Calculated properties

Co2MoPt3 (space group P-6m2, #187) by EAM (force field) => volume per atom 13.6 Å^3/atom
IrOPb6 (space group P-31m, #162) by SevenNet-l3i5 (machine-learned potential) => volume per atom 26.7 Å^3/atom
Al2GeP4Sn (space group Amm2, #38), 100% unlike-species pairs, Amm2 ordering by PBEsol => volume per atom 20.6 Å^3/atom
Cd2S2TeZn (space group P3m1, #156), ε_[1-100] = +0.75%, uniaxial by Stillinger-Weber (force field) => volume per atom 25.8 Å^3/atom
AlCo2GaTa8 (space group P422, #89), biaxially strained by -3% in the (001) plane by PET-OMat-S (machine-learned potential) => volume per atom 15.9 Å^3/atom
Ag6Au2Sb (space group Immm, #71) by PET-OMAD-S (machine-learned potential) => volume per atom 17.6 Å^3/atom
TaB (space group Fm-3m) by AM05 => volume per atom 11.8 Å^3/atom [experimental value: TaB (Cmcm): volume 11.21 Å³/atom (diffraction)]
Ta3Ti2V3 (space group Immm, #71) by r²SCAN => volume per atom 16.1 Å^3/atom
AgAl2CuIr2 (space group P4mm, #99) by PBEsol => volume per atom 13.9 Å^3/atom
Mo2P3 (space group C2/m, #12) by HSE06 => volume per atom 15.2 Å^3/atom
Cd2MgSe4Sn (space group Imm2, #44) by rev-vdW-DF2 => volume per atom 27.5 Å^3/atom
LiPbRhZr (space group F-43m, #216) by r²SCAN => volume per atom 17.4 Å^3/atom
MoWS4 (space group P-6m2) by LDA => volume per atom 17.0 Å^3/atom
Cs2AgAuSe2 (space group P-6m2) by HSE12 => volume per atom 32.4 Å^3/atom
Co3Nb (space group I4/mmm, #139), pressurized to 6 GPa by PBEsol => volume per atom 11.4 Å^3/atom
Hg2Mg3STe4 (space group R3m, #160), ε_[1-100] = +1%, uniaxial by PBEsol => volume per atom 31.7 Å^3/atom
BaCaMg4Sb4 (space group Cmmm) by PBEsol => volume per atom 28.6 Å^3/atom
GeSi5 (space group P-3m1, #164) by LAK => volume per atom 20.9 Å^3/atom
HgS4Se2Zn5 (space group P3m1, #156) by SevenNet-0 (machine-learned potential) => volume per atom 22.4 Å^3/atom
Al3Ge2La2LuNi (space group Amm2, #38), ε_[010] = +1%, uniaxial by r²SCAN => volume per atom 21.1 Å^3/atom
Ca4CoGa8Ni3 (space group Cm, #8) by r2SCAN+rVV10 => volume per atom 17.7 Å^3/atom
Al2AsIn4P3Sb2 (space group R3, #146) by PBEsol => volume per atom 26.8 Å^3/atom
CdO6Sn2Zn3 (space group P4mm, #99) by r2SCAN+rVV10 => volume per atom 15.1 Å^3/atom
AsGa4P3 (space group I-42m, #121) by GFN1-xTB (tight binding) => volume per atom 22.8 Å^3/atom
Hf2VS6 (space group R-3), at 1 GPa by rev-vdW-DF2 => volume per atom 19.7 Å^3/atom
Al4BaCaSe4Te4 (space group C222, #21) by r²SCAN => volume per atom 31.1 Å^3/atom
YNbIr2Sb2 (space group Pmn21) by PET-MAD-S 1.6 (machine-learned potential) => volume per atom 21.7 Å^3/atom
CSSc4Se (space group Imma, #74) by PET-MAD-S 1.6 (machine-learned potential) => volume per atom 19.7 Å^3/atom
AgCu2Pt (space group P2/c, #13), biaxially strained by +1% in the (001) plane by r²SCAN => volume per atom 14.3 Å^3/atom
O9Pb2SnZr3 (space group P4/mmm, #123) by PBEsol => volume per atom 14.2 Å^3/atom
SeTe4Zn5 (space group I-4, #82) by r²SCAN => volume per atom 27.3 Å^3/atom
AgZn5 (space group Cmmm, #65) by PBEsol => volume per atom 14.3 Å^3/atom